Computed values

[r2SCAN+D3(BJ)] cubic Si5C3 (space group P-43m): volume per atom = 12 Å3/atom
[DFT-PBE] Cu6PtGa (space group P4/mmm), -1% biaxial strain in the (110) plane: perpendicular strain ε⊥ along the (110) normal = 1.026 %
[WC] monoclinic CoVSi2 (cobalt vanadium silicide) (space group P21) (remark: doubtful: it includes the strain energy of another functional's geometry): enthalpy of formation = -0.5 eV per atom
[MS2] GeBiSbSe4, 2D sheet (remark: doubtful): VBM depth below vacuum = 5.7 eV
[DFT-PBE] orthorhombic intermetallic MnFe2 (space group Fmmm), -3% biaxial strain in the (001) plane: volume per atom = 11 Å3/atom
[DFT-PBE] rhombohedral zinc silicon nitride (space group R3m), +1.6% biaxial strain in the (0001) plane: calculated electronic band gap = 0.4 eV
[DFT-PBEsol] monoclinic B4PAsSb2 (space group Cm): calculated density = 5.411 g/cc, mean nearest-neighbor separation = 2.066 angstrom, a = 11.55 angstrom, unit-cell parameter b = 3.487 angstrom, c-axis length = 6.074 angstrom, β (conventional cell) = 99.88 degrees
[rev-vdW-DF2] tetragonal ordered Ge0.75Si0.25 (space group P-4m2), -1% uniaxial strain along [001]: E_strained − E_unstrained = 0.673 meV atom⁻¹, uniaxial stress (tension positive) = -0.932 GPa
[DFT-PBEsol] tetragonal Ba2TiTaO6 (barium titanium tantalum oxide) (space group P4/mmm), +1% biaxial strain in the (001) plane: near-Fermi-level density of states (DOS, window half-width ≈ 0.2 eV) = 0.219 states/eV per atom, E_strained − E_unstrained = 2.794 meV atom⁻¹, mean in-plane normal stress in the tension-positive convention = 3.734 GPa
[DFT (r2SCAN)] monoclinic ordered NbWAs1.5P2.5 (space group Cm), -2% uniaxial strain along [010] (remark: doubtful: the average over energy may be far from the value at the Fermi level itself, and can even change the other way): near-Fermi-level density of states (DOS, window half-width ≈ 0.4 eV) = 0.256 states/eV per atom
[DFT-PBEsol] monoclinic ordered Ga0.25Al0.75N (space group Pm), +0.75% biaxial strain in the (001) plane: E_strained − E_unstrained = 1.426 meV atom⁻¹, mean in-plane normal stress in the tension-positive convention = 2.949 GPa
[PET-OMAD-S+D3(BJ) (machine-learned potential)] ε-indium(II) selenide (space group P-6m2): bulk modulus = 36 GPa [observed: InSe (3-layer polytype, R3m): bulk modulus 24 GPa (single crystal, single-crystal X-ray diffraction under pressure)]
[hybrid DFT (HSE06)] monoclinic TiC3O8 (space group C2/m) (remark: doubtful: the step to a band edge, which was taken from another method's bands, may not hold here): calculated minimum direct band gap = 0.837 eV
[rev-vdW-DF2] hexagonal WReSe2Te2 (space group P-6m2): calculated density = 9.678 g/cc, mean nearest-neighbor separation = 2.639 angstrom, a = 3.358 angstrom, c-axis length = 13.76 angstrom, ⟨dNN⟩ (Re site, 6-fold coordination) = 2.719 angstrom
[DFT-PBE] rhombohedral ordered Ge0.2Si0.8 (space group R3m), -1% uniaxial strain along [0001]: average Poisson strain = 0.165 %
[DFT-PBE] monoclinic intermetallic Ti2MoRu (space group P2/m): volume per atom = 15 Å3/atom
[DFT-PBE] rhombohedral ordered Mg0.5Zn0.5Se (space group R3m): elastic constant C33 = 85.62 GPa, elastic constant C44 = 16.10 GPa
[DFT (r2SCAN)] rhombohedral Ba2LaTaO6 (barium lanthanum tantalum oxide) (space group R-3), +4.5% biaxial strain in the (0001) plane: E_strained − E_unstrained = 45.26 meV atom⁻¹, mean in-plane normal stress in the tension-positive convention = 9.550 GPa
[PBE+U] Li3CrF6 (space group P-4n2): enthalpy of formation = -3.1 eV per atom
[RPBE] HfNbN2 (space group P4/mmm) (remark: doubtful): mean carrier speed at the Fermi energy = 7.899 10⁵ m/s
[r2SCAN+SOC] MnP-type tungsten monophosphide, at 12 GPa: near-Fermi-level density of states (DOS, window half-width ≈ 0.2 eV) = 0.362 states/eV per atom
[SevenNet-l3i5 (machine-learned potential)] rhombohedral LaYAl2S6 (lanthanum yttrium aluminum sulfide) (space group R32) (remark: without LO-TO splitting): highest-frequency Γ mode without LO–TO splitting = 374 1/cm
[PET-OMAD-S (machine-learned potential)] CaGaGeH (space group P3m1), +1% biaxial strain in the (0001) plane: E_strained − E_unstrained = 1.580 meV atom⁻¹, mean in-plane normal stress in the tension-positive convention = 1.463 GPa
[AM05] inverse spinel Mg2SnO4 (space group Imma): volume per atom = 12 Å3/atom
[DFT-PBE] rhombohedral Mg2TiGeO6 (space group R3): harmonic average of the effective mass of holes over crystal directions = 1.639 m_e
[DFT-PBEsol] cubic ordered TlMg0.5Zn0.5H3 (space group Fm-3m), +1.6% biaxial strain in the (110) plane: calculated density = 6.865 g/cc, mean nearest-neighbor separation = 2.058 angstrom, minimum first-shell coordination distance d_min of Tl = 2.741 angstrom, maximum first-shell bond length around thallium = 2.809 angstrom, perpendicular strain ε⊥ along the (110) normal = -0.852 %
[DFT-PBEsol] Ru4IrNi3 (space group Fmm2), -3% biaxial strain in the (010) plane, other dimensions held: near-Fermi-level density of states (DOS, window half-width ≈ 0.2 eV) = 1.235 states/eV per atom, E_strained − E_unstrained = 55.42 meV atom⁻¹, mean in-plane normal stress in the tension-positive convention = -25.31 GPa
[PBEsol+D3] monoclinic ordered AlAs0.75Sb0.25 (space group Cm), +1% biaxial strain in the (010) plane: harmonic average of the effective mass of holes over crystal directions = 0.198 m_e
[DFT (r2SCAN)] trigonal Cu2InScO4 (copper indium scandium oxide) (space group P-3m1): enthalpy of formation = -2.0 eV per atom
[DFT-PBEsol] monoclinic hexaindium heptasulfide (space group P21/m): mean first-shell distance at the S site = 2.654 angstrom
[hybrid DFT (HSE06)] rock-salt sodium bromide: calculated minimum direct band gap = 5.275 eV [observed: band gap 7.1 eV]
[TPSS] antiperovskite CdCNi3 (space group Pm-3m): near-Fermi-level density of states (DOS, window half-width ≈ 0.2 eV) = 0.821 states/eV per atom